PbZn2(BO3)2 (Pccn): theory against experiment

Volume. Measurements give 13.37 Å³/atom (290 K, diffraction). Calculations give 13.4 Å³/atom with r²SCAN.